| Compound | Space group | System | Method | Remark | Result | measured |
|---|---|---|---|---|---|---|
| tetragonal MoGeNi | I4mm | - | MACE-MPA-0 (machine-learned potential) | - | single-crystal elastic constant C44 45.66 GPa; νH 0.417; longitudinal sound velocity vl (polycrystalline) 4.779 km/s; polycrystalline transverse sound velocity 1.802 km/s; Debye temperature (elastic) 257.4 K | - |
| trigonal ordered Sc0.5Al0.5N | P3m1 | using the GaAlN2 cell parameters | DFT-PBEsol | without LO-TO splitting | top zone-centre optical mode 777 cm-1 | - |
| monoclinic La2LuScO6 | Cm | using the La2YLuO6 cell parameters | DFT-PBE | - | mean NN distance 2.228 Å; mean bond length between the Sc site and its 4 nearest neighbours 2.101 Å | - |
| ScYAlInO6 | R3 | - | DFT-PBE | - | theoretical band gap 3.73 eV | - |
| tetragonal CdSn3O4 | P4mm | - | HSE06@PBE | - | theoretical band gap 1.15 eV | - |
| SrIn2P2 | P63/mmc | -1.5% uniaxial strain along [0001] | MACE-MPA-0 (machine-learned potential) | - | E_strain 1.496 meV/atom; stress along the uniaxial loading direction (positive for tension) -1.177 GPa | - |
| monoclinic ordered Mg0.8Zn0.2O | C2/m | - | DFT-r2SCAN | doubtful: it includes the strain energy of another functional's geometry | E_form -2.74 eV atom⁻¹ | - |
| rhombohedral AuAg3 | R-3m | - | DFT-PBE | - | lattice constant a 2.940 Å; unit-cell parameter c 28.58 Å; theoretical density 12.12 g/cc; mean NN distance 2.921 Å | - |
| MgPb | Pmma | -1.5% biaxial strain in the (001) plane | DFT-PBEsol | - | lattice constant a 5.254 Å; b lattice parameter 3.491 Å; unit-cell parameter c 5.393 Å; theoretical density 7.772 g/cc; mean NN distance 3.155 Å; shortest Mg–X distance (X in the first shell) 3.155 Å | - |
| tetragonal NaBiS2 | I4_1/amd | - | DFT (LDA) | - | theoretical band gap 0.65 eV | NaBiS2 (alloy, Fm-3m): band gap = 1.4 eV (nanostructure, optical absorption) |
| hexagonal Fe2InSb | P-6m2 | - | DFT-PBE | - | theoretical band gap 0.00 eV | - |
| monoclinic ordered Ga0.25Al0.75N | Pm | Pm ordered phase, 42% dissimilar pairs | HSE06@PBE | - | theoretical band gap 4.94 eV | Ga0.25Al0.75N (alloy, P63mc): band gap = 5.2 eV (film, doped, 295 K, photoluminescence) |